Calculated properties

Crystal  Symmetry  System  Theory  Calculated band gap [eV]  measured
ordered Si$_{0.5}$Ge$_{0.5}$  #15  -  MS2  0.90  Si0.5Ge0.5 (alloy, amorphous): optical gap 1.43 eV (film, hydrogenated a-Si,Ge:H, about 50 at.% Ge, magnetron sputtered, Tauc plot)
Mg4SSeTe2  Pm  -  GLLB-SC  3.43  -
Ga$_2$YLaO$_6$  #123  at p = 12 GPa  rSCAN  3.59  -
SbNbH8  Cmmm, #65  -  PBE+D3(BJ)  0.00  -
cuprite-type Ag2O  Pn-3m  -  HSE06  1.28  band gap 1.2 eV
tungsten sulfoselenide  #187  (0001) biaxial strain, ε$_∥$ = +2.4%, ε$_⊥$ = 0  GFN1-xTB (tight binding)  0.94  WSeS (P3m1): optical gap 1.9 eV (film, 1 layer, 0 K, photoluminescence)
Pd$_2$CoTi$_3$Ge$_3$  #38  -  optB88-vdW  0.00  -
TiNb$_3$O$_8$  #65  uniaxial strain ∥ [010]: -4.5%  PBE  0.00  -